Computed values

DFT-PBEsol predicts that MgMnZn (P4/nmm) has a cell volume per atom of 14.5 Å³/atom.

MACE-MPA-0 (machine-learned potential) gives Nb4CoNi3Si4 (Pm) a cell volume per atom of 13.6 Å³/atom.

DFT-PBEsol gives CsZnCoH6 (P312) (P = 3 GPa) a cell volume per atom of 11.1 Å³/atom.

r2SCAN+D3(BJ) gives PbH4 (C2/c) a cell volume per atom of 15.1 Å³/atom.

revTPSS predicts that Mg6SnSiNF (F-43m) (-2.4% [111] uniaxial strain) has a cell volume per atom of 16.3 Å³/atom.

PET-OMat-S (machine-learned potential) gives TiWCo3 (Cc) a cell volume per atom of 12.7 Å³/atom.

rVV10 predicts that C2N2O6S2 (C2/c) (P = 6 GPa) has a cell volume per atom of 10.7 Å³/atom.

BEEF-vdW predicts that Cu5Al6 (Immm) has a cell volume per atom of 14.2 Å³/atom.

DFT-PBEsol predicts that DyCu2Si2 (I4/mmm) (+1% [001] uniaxial strain) has a cell volume per atom of 15.4 Å³/atom.

In experiments on SnS (Pnma), the volume is 24.31 Å³/atom (diffraction). optB88-vdW predicts that SnS (Imm2) has a cell volume per atom of 25.7 Å³/atom.

DFT (r2SCAN) predicts that SiGe (P-4m2) has a cell volume per atom of 21.3 Å³/atom.

optB88-vdW gives PdS2Br6 (P-1) (P = 2 GPa) a cell volume per atom of 25.3 Å³/atom.

DFT (r2SCAN) gives IrBO3 (R-3c) a cell volume per atom of 9.3 Å³/atom.

r2SCAN-L predicts that Nb3Ta2Mo4 (P-3m1) has a cell volume per atom of 17.0 Å³/atom.

Measurements on unstrained FePt3 (Pm-3m) find a volume of 14.42 Å³/atom (diffraction). DFT-PBEsol gives L12 FePt3 (Pm-3m) (+1.6% [111] uniaxial strain) (remark: not the ground state) a cell volume per atom of 14.4 Å³/atom.

TM predicts that Nb10Pb7 (P-31m) has a cell volume per atom of 20.7 Å³/atom.

SOGGA gives Lu2NBi (P4/nmm) a cell volume per atom of 21.0 Å³/atom.

DFT (r2SCAN) predicts that Cu2HgSiS2TeSe (P1) (-4.5% biaxial strain in the (001) plane) has a cell volume per atom of 21.3 Å³/atom.

DFT-PBEsol gives Pb4Cd2Te5Se (C2/m) (-1% equibiaxial strain in (001)) a cell volume per atom of 30.3 Å³/atom.

hybrid DFT (HSE06) predicts that TiSb3P (Pm) has a cell volume per atom of 23.5 Å³/atom.

MACE-MPA-0 (machine-learned potential) predicts that Sc2CuInO5 (P3m1) (remark: doubtful: it relaxed to a cell whose proportions differ from the given one's by over 8%) has a cell volume per atom of 13.9 Å³/atom.

PET-MAD-S 1.6 (machine-learned potential) predicts that MgCd4Zn2Te7 (Imm2) (+1% [100] uniaxial strain) has a cell volume per atom of 33.1 Å³/atom.

DFT-PBEsol gives Ir4In3Pb3 (P2/m) a cell volume per atom of 20.4 Å³/atom.

MS-B86bl predicts that YbNi2As2 (I4/mmm) (+2% equibiaxial strain in (100)) has a cell volume per atom of 16.3 Å³/atom.

r2SCAN+D3(BJ) predicts that C8H9FN2O3 (P-1) has a cell volume per atom of 8.8 Å³/atom.

DFT (r2SCAN) predicts that NbRh4Al (F-43m) has a cell volume per atom of 15.2 Å³/atom.

r2SCAN+D3(BJ) gives K6H2ClF3 (Cm) a cell volume per atom of 21.4 Å³/atom.

DFT (r2SCAN) predicts that ZrPt7 (I4/mmm) has a cell volume per atom of 15.9 Å³/atom.

rVV10 gives TiSb4 (Ibam) a cell volume per atom of 26.7 Å³/atom.

HISS predicts that PbTiH4 (R-3m) has a cell volume per atom of 11.0 Å³/atom.

DFT-PBEsol gives BiAs3Se6 (P2_1/m) a cell volume per atom of 24.6 Å³/atom.

DFT (r2SCAN) gives Nb2Os (P-3m1) a cell volume per atom of 16.4 Å³/atom.